First-principles data

## Sr3YAl8 (space group P3m1)
r2SCAN results
DOS within ~0.4 eV of EF: 0.506 states/eV per atom

## H6 N1 O2 P1 (space group C2/m)
rVV10 results
lowest ω_opt(Γ) (< 0 if imaginary): -663.8 cm⁻¹

## Co1 Cu2 Ni1 (space group I4̄m2)
MACE-MPA-0 (machine-learned potential) results
incompressibility: 166 GPa

## Hf1 Ni1 Si2 (space group P4/nmm)
HSE06 results
ΔEf: -0.63 eV atom⁻¹

## CdZn3TeSSe2 (space group Amm2)
PBEsol results
ΔEf: -0.53 eV atom⁻¹

## delafossite AgAlO2 (space group R-3m), +4.5% shear strain between [0001] and [11-20]
HSE06 results
calculated bandgap energy: 2.79 eV
lab value: unstrained AgAlO2 (3-layer polytype, R-3m): band gap 3.2 eV (powder, diffuse reflectance)

## Al1 Ge2 Sb1 (space group I4̄2d)
r2SCAN results
remark: without LO-TO splitting
highest phonon wavenumber at q = 0 (without LO–TO splitting): 369 cm⁻¹

## ordered Sn₀.₁Ge₀.₉ (space group R3m)
LAK results
remark: doubtful: it includes the strain energy of another functional's geometry
ΔEf: 0.05 eV atom⁻¹